formula; symmetry; case; lab value; theory; result
CdTe₆Zn₅; P3m1; -; -; r2SCAN; "G_VRH 22.05 GPa; polycrystalline Young's modulus (Hill) 57.26 GPa; elastic stiffness coefficient c11 77.91 GPa; elastic stiffness coefficient c12 34.63 GPa; elastic stiffness coefficient c13 26.09 GPa"
HfZrCN; P3m1; -; -; PET-MAD-S 1.6 (machine-learned potential); "G_VRH 141.4 GPa; polycrystalline Young's modulus (Hill) 349.9 GPa; elastic stiffness coefficient c11 440.6 GPa; elastic stiffness coefficient c12 115.0 GPa; elastic stiffness coefficient c13 96.32 GPa; elastic stiffness coefficient c33 502.8 GPa"
NbP (niobium monophosphide); P-6m2; -; -; PET-OMat-S (machine-learned potential); "G_VRH 116.2 GPa; polycrystalline Young's modulus (Hill) 287.9 GPa; energy relative to the I41md phase -6.63 meV per atom; Poisson's ratio (Hill) 0.239; longitudinal sound velocity vl (polycrystalline) 7.308 km s⁻¹; transverse elastic wave velocity in the polycrystal 4.280 km s⁻¹"
ZnO (zinc(II) oxide); F-43m; -; ZnO (hexagonal, P63mc): shear modulus = 45 GPa (polycrystal, 293 K), Young's modulus = 122 GPa (polycrystal, 293 K); SevenNet-l3i5+D3(BJ) (machine-learned potential); "G_VRH 37.12 GPa; polycrystalline Young's modulus (Hill) 102.5 GPa; relative energy vs. the wurtzite polymorph 4.77 meV per atom"
ordered CuCl₀.₂₅I₀.₇₅; Cm; -; -; PET-MAD-S 1.6 (machine-learned potential); "G_VRH 14.16 GPa; polycrystalline Young's modulus (Hill) 38.62 GPa; Poisson's ratio (Hill) 0.364; longitudinal sound velocity vl (polycrystalline) 3.463 km s⁻¹; transverse elastic wave velocity in the polycrystal 1.603 km s⁻¹; Debye temperature ΘD from the average sound velocity 183.2 K"
LiAlGe; F-43m; -; -; MACE-MPA-0 (machine-learned potential); "G_VRH 32.91 GPa; polycrystalline Young's modulus (Hill) 82.87 GPa; elastic stiffness coefficient c11 98.87 GPa; elastic stiffness coefficient c12 36.51 GPa; elastic stiffness coefficient c44 34.12 GPa; Poisson's ratio (Hill) 0.259"
MoN₈Nb₇; P2/m; -; -; PET-OMat-S (machine-learned potential); "G_VRH 85.50 GPa; polycrystalline Young's modulus (Hill) 232.8 GPa"
O₈SiSnZn₄; I-4; -; -; MACE-MPA-0 (machine-learned potential); "G_VRH 33.66 GPa; polycrystalline Young's modulus (Hill) 91.64 GPa; elastic stiffness coefficient c11 133.6 GPa; elastic stiffness coefficient c12 98.81 GPa; elastic stiffness coefficient c13 95.57 GPa; elastic stiffness coefficient c33 142.9 GPa"
AgAl₂Ti; R3m; -; -; EAM (force field); "G_VRH 24.53 GPa; polycrystalline Young's modulus (Hill) 67.00 GPa; elastic stiffness coefficient c11 128.2 GPa; elastic stiffness coefficient c12 71.13 GPa; elastic stiffness coefficient c13 58.06 GPa; elastic stiffness coefficient c33 118.8 GPa"
CuO₆Zn₅; P-4m2; -; -; SevenNet-l3i5 (machine-learned potential); "G_VRH 30.90 GPa; polycrystalline Young's modulus (Hill) 85.90 GPa; elastic stiffness coefficient c11 188.7 GPa; elastic stiffness coefficient c12 83.67 GPa; elastic stiffness coefficient c13 120.6 GPa; elastic stiffness coefficient c33 145.3 GPa"
In3AlP4; P-4m2; -; -; PBEsol; "G_VRH 35.00 GPa; polycrystalline Young's modulus (Hill) 90.26 GPa; elastic stiffness coefficient c11 126.4 GPa; elastic stiffness coefficient c12 32.99 GPa; elastic stiffness coefficient c13 56.19 GPa"
Hf₂O₈SnTi; P2; -; -; SevenNet-0 (machine-learned potential); "G_VRH 72.82 GPa; polycrystalline Young's modulus (Hill) 192.6 GPa; Poisson's ratio (Hill) 0.322; longitudinal sound velocity vl (polycrystalline) 6.068 km s⁻¹; transverse elastic wave velocity in the polycrystal 3.107 km s⁻¹; Debye temperature ΘD from the average sound velocity 453.2 K"
ordered HfSi₀.₅Ge₀.₅; Pmmm; -; -; PET-OMAD-S (machine-learned potential); "G_VRH 40.29 GPa; polycrystalline Young's modulus (Hill) 109.1 GPa"
GeHfO₂S; P4/mmm; -; -; SevenNet-0 (machine-learned potential); "G_VRH 56.70 GPa; polycrystalline Young's modulus (Hill) 148.9 GPa; elastic stiffness coefficient c11 394.4 GPa; elastic stiffness coefficient c12 107.6 GPa; elastic stiffness coefficient c13 34.66 GPa; elastic stiffness coefficient c33 174.9 GPa"
Au (gold); -; -; shear modulus = 28.2 GPa (polycrystal), Young's modulus = 74.5 GPa (fcc), C11 = 194 GPa (single crystal), C12 = 162 GPa (fcc), C44 = 42 GPa (fcc), Poisson's ratio = 0.44 (293 K); PET-OMAD-S (machine-learned potential); "G_VRH 17.57 GPa; polycrystalline Young's modulus (Hill) 50.86 GPa; elastic stiffness coefficient c11 176.6 GPa; elastic stiffness coefficient c12 152.9 GPa; elastic stiffness coefficient c44 22.94 GPa; Poisson's ratio (Hill) 0.447"
ordered In₀.₄Ga₀.₆P; R3m; -; -; PET-OMat-S (machine-learned potential); "G_VRH 38.12 GPa; polycrystalline Young's modulus (Hill) 96.07 GPa; elastic stiffness coefficient c11 121.2 GPa; elastic stiffness coefficient c12 40.35 GPa; elastic stiffness coefficient c13 34.16 GPa; elastic stiffness coefficient c33 141.8 GPa"
AsNaSe₂; R-3m; -; -; PBEsol; "G_VRH 27.64 GPa; polycrystalline Young's modulus (Hill) 68.91 GPa; elastic stiffness coefficient c11 96.70 GPa; elastic stiffness coefficient c12 23.94 GPa; elastic stiffness coefficient c13 26.37 GPa"
Mn₄O₈Zn; C2/m; -; -; CHGNet 0.3.0 (machine-learned potential); "G_VRH 23.58 GPa; polycrystalline Young's modulus (Hill) 63.53 GPa; Poisson's ratio (Hill) 0.347; longitudinal sound velocity vl (polycrystalline) 4.764 km s⁻¹; transverse elastic wave velocity in the polycrystal 2.305 km s⁻¹; Debye temperature ΘD from the average sound velocity 337.9 K"
Hf₂MgO₆Zn; R3; -; -; LDA; "G_VRH 67.65 GPa; polycrystalline Young's modulus (Hill) 180.2 GPa; elastic stiffness coefficient c11 322.9 GPa; elastic stiffness coefficient c12 169.6 GPa; elastic stiffness coefficient c13 104.3 GPa"
SnSi9; R3m; -; -; PET-OMAD-S (machine-learned potential); "G_VRH 40.60 GPa; polycrystalline Young's modulus (Hill) 104.1 GPa; elastic stiffness coefficient c11 140.9 GPa; elastic stiffness coefficient c12 51.25 GPa; elastic stiffness coefficient c13 44.48 GPa; elastic stiffness coefficient c33 154.7 GPa"
TlCl (thallous chloride); Cmcm; -; "TlCl (CsCl type, Pm-3m): shear modulus = 9.24 GPa (300 K, Hill average from single-crystal constants, ultrasonic pulse), Poisson's ratio = 0.33 (300 K, Hill average from single-crystal constants, ultrasonic pulse); TlCl (Pm-3m): Young's modulus = 25 GPa, longitudinal speed of sound = 2.26 km/s (298 K)"; PBEsol; "G_VRH 6.87 GPa; polycrystalline Young's modulus (Hill) 18.58 GPa; energy per atom referenced to the CsCl-type structure -4.56 meV per atom; Poisson's ratio (Hill) 0.353; longitudinal sound velocity vl (polycrystalline) 2.099 km s⁻¹"
SnOS; P213; -; -; CHGNet 0.3.0 (machine-learned potential); "G_VRH 35.51 GPa; polycrystalline Young's modulus (Hill) 95.80 GPa; elastic stiffness coefficient c11 151.4 GPa; elastic stiffness coefficient c12 82.63 GPa; elastic stiffness coefficient c44 36.28 GPa; Poisson's ratio (Hill) 0.349"
δ-TaN; Fm-3m; -; TaN (hcp): Young's modulus = 575.6 GPa; PET-OMat-S (machine-learned potential); "G_VRH 73.58 GPa; polycrystalline Young's modulus (Hill) 203.9 GPa; elastic stiffness coefficient c11 599.5 GPa; elastic stiffness coefficient c12 145.6 GPa; elastic stiffness coefficient c44 26.25 GPa; Poisson's ratio (Hill) 0.386"
β-trisilicon tetranitride; -; starting from the P63 structure; shear modulus = 122 GPa (ceramic, 298 K, hot-pressed with Y2O3 sintering aid), Young's modulus = 320 GPa (β, ceramic, hot-pressed), C11 = 438 GPa (β, gas-pressure sintered polycrystal, single-crystal constants derived from X-ray elastic constants via Kröner model, X-ray diffraction), C12 = 195 GPa (β, single crystal), C13 = 127 GPa (single crystal, Brillouin scattering), C33 = 600 GPa (β); PET-OMat-S (machine-learned potential); "G_VRH 117.7 GPa; polycrystalline Young's modulus (Hill) 301.8 GPa; elastic stiffness coefficient c11 399.7 GPa; elastic stiffness coefficient c12 174.9 GPa; elastic stiffness coefficient c13 106.2 GPa; elastic stiffness coefficient c33 506.9 GPa"